Simulation summary

Crystal, Symmetry, Functional, Average volume per atom [Å³ per atom], expt.
tetragonal In2MgCl4, I4/mmm, r²SCAN+rVV10, 27.0, -
monoclinic Cu2LaTl3Te4, C2/m, r²SCAN+rVV10, 31.5, -
tetragonal TaSiAs, P4/nmm, DFT-r2SCAN, 16.1, volume 16.03 Å³/atom (diffraction)
tetragonal AlNaTe2, I-42d, r²SCAN+rVV10, 33.0, -
KBiF4, P21/m, DFT-r2SCAN, 15.2, -
tetragonal RhLi3H4, I4/mmm, DFT-r2SCAN, 7.6, -
monoclinic Cr3BiS6, C2/m, DFT-r2SCAN, 20.9, -
monoclinic ScTm3Te6, C2/m, DFT-r2SCAN, 32.6, -